{"compound": "Al1 Ga1 O3", "space_group": "Pna21", "method": "r2SCAN", "remark": "without LO-TO splitting", "highest phonon wavenumber at q = 0 (without LO–TO splitting) [1/cm]": 839}
{"compound": "NiNb2O6", "space_group": "Pbcn", "method": "r2SCAN+U", "remark": "without LO-TO splitting", "highest phonon wavenumber at q = 0 (without LO–TO splitting) [1/cm]": 878, "expt.": "highest zone-centre phonon 882 cm⁻¹ (columbite, orthorhombic, powder, 300 K, micro-Raman)"}
{"compound": "Bi2Te3", "space_group": "Fmm2", "method": "r2SCAN+rVV10", "remark": "has imaginary modes; without LO-TO splitting", "highest phonon wavenumber at q = 0 (without LO–TO splitting) [1/cm]": 147, "expt.": "Bi2Te3 (R-3m): highest zone-centre phonon 134 cm⁻¹ (single crystal, 298 K, A1g Raman mode, bulk, Raman spectroscopy)"}
{"compound": "Br3 In1 Pb1", "space_group": "P21/m", "method": "r2SCAN+rVV10", "remark": "without LO-TO splitting", "highest phonon wavenumber at q = 0 (without LO–TO splitting) [1/cm]": 141}
{"compound": "Mn1 P1 S3", "space_group": "R-3", "method": "PBEsol+U", "remark": "without LO-TO splitting", "highest phonon wavenumber at q = 0 (without LO–TO splitting) [1/cm]": 558, "expt.": "Mn1 P1 S3 (monoclinic layered, C2/m): highest zone-centre phonon 584 cm⁻¹ (10 K, Raman spectroscopy)"}
{"compound": "F13 Na5 Zr2", "space_group": "C2/m", "method": "r2SCAN", "remark": "without LO-TO splitting", "highest phonon wavenumber at q = 0 (without LO–TO splitting) [1/cm]": 575}
{"compound": "MgBeO2", "space_group": "Pna21", "method": "r2SCAN", "remark": "without LO-TO splitting", "highest phonon wavenumber at q = 0 (without LO–TO splitting) [1/cm]": 854}
{"compound": "cubic K2TeCl6", "method": "r2SCAN+rVV10", "remark": "has imaginary modes; without LO-TO splitting", "highest phonon wavenumber at q = 0 (without LO–TO splitting) [1/cm]": 306, "expt.": "K2TeCl6 (phase not stated): highest zone-centre phonon 301 cm⁻¹ (Raman-active A1g Te-Cl stretch, IR and Raman)"}
{"compound": "Bi1 Cu1 O2", "space_group": "C2/m", "method": "r2SCAN", "remark": "without LO-TO splitting", "highest phonon wavenumber at q = 0 (without LO–TO splitting) [1/cm]": 662}
{"compound": "Ga5 P3 S1 Se2", "space_group": "Pmm2", "method": "r2SCAN", "remark": "without LO-TO splitting", "highest phonon wavenumber at q = 0 (without LO–TO splitting) [1/cm]": 406}
{"compound": "Be2Si2As3P", "space_group": "C2", "method": "r2SCAN", "remark": "without LO-TO splitting", "highest phonon wavenumber at q = 0 (without LO–TO splitting) [1/cm]": 569}
{"compound": "Rb1 Sc5 Te8", "space_group": "C2/m", "method": "r2SCAN+rVV10", "remark": "without LO-TO splitting", "highest phonon wavenumber at q = 0 (without LO–TO splitting) [1/cm]": 271}
{"compound": "KNaS", "space_group": "Pnma", "method": "r2SCAN", "remark": "without LO-TO splitting", "highest phonon wavenumber at q = 0 (without LO–TO splitting) [1/cm]": 230}
{"compound": "Ag2 Ga1 In1 O4", "space_group": "P-3m1", "method": "r2SCAN", "remark": "without LO-TO splitting", "highest phonon wavenumber at q = 0 (without LO–TO splitting) [1/cm]": 670}
{"compound": "Al1 Ge1 O3", "space_group": "P-31m", "method": "r2SCAN", "remark": "without LO-TO splitting", "highest phonon wavenumber at q = 0 (without LO–TO splitting) [1/cm]": 822}
{"compound": "O4 Se3 Sr4", "space_group": "Pm", "method": "r2SCAN", "remark": "without LO-TO splitting", "highest phonon wavenumber at q = 0 (without LO–TO splitting) [1/cm]": 714}
{"compound": "Ge3 Se4", "space_group": "C2/m", "method": "r2SCAN", "remark": "has imaginary modes; without LO-TO splitting", "highest phonon wavenumber at q = 0 (without LO–TO splitting) [1/cm]": 242}
{"compound": "Ca1 Mg5 Sb4", "space_group": "P-3m1", "method": "r2SCAN+rVV10", "remark": "without LO-TO splitting", "highest phonon wavenumber at q = 0 (without LO–TO splitting) [1/cm]": 256}
{"compound": "Au1 K1 Se2", "space_group": "P4/mbm", "method": "r2SCAN+rVV10", "remark": "without LO-TO splitting", "highest phonon wavenumber at q = 0 (without LO–TO splitting) [1/cm]": 227, "expt.": "highest zone-centre phonon 231 cm⁻¹ (far-infrared absorption)"}
{"compound": "Ba2 Li3 N4 Ta1", "space_group": "C2/c", "method": "r2SCAN", "remark": "without LO-TO splitting", "highest phonon wavenumber at q = 0 (without LO–TO splitting) [1/cm]": 835}
{"compound": "Br1 Nd3 S8 Si2", "space_group": "C2/c", "method": "r2SCAN", "remark": "without LO-TO splitting", "highest phonon wavenumber at q = 0 (without LO–TO splitting) [1/cm]": 572}
{"compound": "hexagonal perovskite Ba5Nb4O15", "method": "r2SCAN", "remark": "without LO-TO splitting", "highest phonon wavenumber at q = 0 (without LO–TO splitting) [1/cm]": 849}
{"compound": "Lu2CdSe4", "space_group": "Fd-3m", "method": "r2SCAN+rVV10", "remark": "without LO-TO splitting", "highest phonon wavenumber at q = 0 (without LO–TO splitting) [1/cm]": 215}
{"compound": "C-type Gd2O3", "method": "r2SCAN", "remark": "without LO-TO splitting", "highest phonon wavenumber at q = 0 (without LO–TO splitting) [1/cm]": 567, "expt.": "highest zone-centre phonon 569 cm⁻¹ (powder, Raman)"}
{"compound": "InCr(BF4)F2", "space_group": "P1", "method": "r2SCAN+U", "remark": "without LO-TO splitting", "highest phonon wavenumber at q = 0 (without LO–TO splitting) [1/cm]": 1134}
{"compound": "Ba1 O6 Pd1 Ru1", "space_group": "P312", "method": "r2SCAN", "remark": "has imaginary modes; without LO-TO splitting", "highest phonon wavenumber at q = 0 (without LO–TO splitting) [1/cm]": 677}
{"compound": "LaCuMgTe3", "space_group": "P21/m", "method": "r2SCAN+rVV10", "remark": "without LO-TO splitting", "highest phonon wavenumber at q = 0 (without LO–TO splitting) [1/cm]": 227}
{"compound": "Cr1 In1 Mg1 O4", "space_group": "P4122", "method": "r2SCAN+U", "remark": "without LO-TO splitting", "highest phonon wavenumber at q = 0 (without LO–TO splitting) [1/cm]": 636}
{"compound": "Ba1 Mn1 O8 S2", "space_group": "P321", "method": "r2SCAN+U", "remark": "without LO-TO splitting", "highest phonon wavenumber at q = 0 (without LO–TO splitting) [1/cm]": 1176}
{"compound": "In2 S6 Zn3", "space_group": "P3m1", "method": "r2SCAN+rVV10", "remark": "without LO-TO splitting", "highest phonon wavenumber at q = 0 (without LO–TO splitting) [1/cm]": 397}
{"compound": "LaTiTaO6", "space_group": "C2", "method": "r2SCAN", "remark": "without LO-TO splitting", "highest phonon wavenumber at q = 0 (without LO–TO splitting) [1/cm]": 770}
{"compound": "Ca2 In1 O5 Sc1", "space_group": "Cmc21", "method": "r2SCAN", "remark": "has imaginary modes; without LO-TO splitting", "highest phonon wavenumber at q = 0 (without LO–TO splitting) [1/cm]": 668}